We ran HSE06 on O2Zr (Pbcn) and found that its bulk modulus K is 167 GPa. When O2Zr (P21/c) is measured, the bulk modulus is 159 GPa (powder, 298 K, synchrotron X-ray diffraction under hydrostatic pressure).
When La6Ga2BC (Cm) is calculated with SevenNet-0 (machine-learned potential), the bulk modulus K is 36 GPa.
When Co2Cu3Ni2 (R-3m) is calculated with EAM (force field), the bulk modulus K is 149 GPa.
We ran Stillinger-Weber (force field) on HgS2TeZn2 (P3m1) and found that its bulk modulus K is 91 GPa.
We ran GGA-PBEsol on La3Bi2Te (Immm) and found that its bulk modulus K is 56 GPa.
We ran GGA-PBEsol on CuMnSe3Sr (Cmcm) and found that its bulk modulus K is 58 GPa.
When O3SbSc (R3m) is calculated with r²SCAN, the bulk modulus K is 88 GPa.
We ran PET-OMat-S (machine-learned potential) on AgBiMg (F-43m) and found that its bulk modulus K is 50 GPa.
When Ni2Si4TiV (I4/mmm) is calculated with MACE-MPA-0 (machine-learned potential), the bulk modulus K is 177 GPa.
We ran GGA-PBEsol on PdCu5Zn6 (Cmmm) and found that its bulk modulus K is 141 GPa.
We ran PET-MAD-S 1.6+D3(BJ) (machine-learned potential) on GaIn4BP6 (Cm) and found that its bulk modulus K is 78 GPa.
We ran MACE-MPA-0 (machine-learned potential) on HgP2 (P63/mmc) and found that its bulk modulus K is 19 GPa.
When NbRuTa (Fmm2) is calculated with HSE06, the bulk modulus K is 249 GPa.
We ran GGA-PBEsol on AlGa4P5 (R3m) and found that its bulk modulus K is 86 GPa.
When Al3Cu2NiZr3 (P-62m) is calculated with SevenNet-l3i5 (machine-learned potential), the bulk modulus K is 118 GPa.
We ran GGA-PBEsol on AlB3NP3 (Amm2) and found that its bulk modulus K is 163 GPa.
When Mg2CdHgSe4 (Cm) is calculated with MACE-MPA-0 (machine-learned potential), the bulk modulus K is 41 GPa.
When Co2Hf3Ge4 (C2/m) is calculated with GGA-PBEsol, the bulk modulus K is 158 GPa.
When Al3Cu2GaLa2Pt8 (Pm) is calculated with PET-OMat-S (machine-learned potential), the bulk modulus K is 130 GPa.
We ran PET-OMAD-S (machine-learned potential) on Ga2Mg4Sr (Cmmm) and found that its bulk modulus K is 39 GPa.
We ran r²SCAN on Hf6PdSb (Pm-3) and found that its bulk modulus K is 124 GPa.
We ran GGA-PBEsol on Ge5Si7 (Pmm2) and found that its bulk modulus K is 83 GPa.
We ran GGA-PBEsol on AsGa6P5 (C2) and found that its bulk modulus K is 82 GPa.
When Cu2GePd6 (C2/m) is calculated with PET-OMat-S (machine-learned potential), the bulk modulus K is 149 GPa.
When Co2MoTi3 (P4/mmm) is calculated with MACE-MPA-0 (machine-learned potential), the bulk modulus K is 165 GPa.
When AsClSr2 (R-3m) is calculated with PET-OMat-S (machine-learned potential), the bulk modulus K is 27 GPa.
We ran GGA-PBEsol on AsLa2Pd2Si (P-6m2) and found that its bulk modulus K is 101 GPa.
We ran PET-OMat-S (machine-learned potential) on Ag12InSn2 (I4/m) and found that its bulk modulus K is 79 GPa.
We ran MACE-MPA-0 (machine-learned potential) on InLiSe2 (I41/amd) and found that its bulk modulus K is 35 GPa.
We ran GGA-PBEsol on La4S3Se (Pm-3m) and found that its bulk modulus K is 87 GPa.
When Cu4GeS3SeSnTe4Zn2 (Cm) is calculated with PET-OMat-S (machine-learned potential), the bulk modulus K is 54 GPa.
When Cu2MoRu10W3 (Imm2) is calculated with GGA-PBEsol, the bulk modulus K is 317 GPa.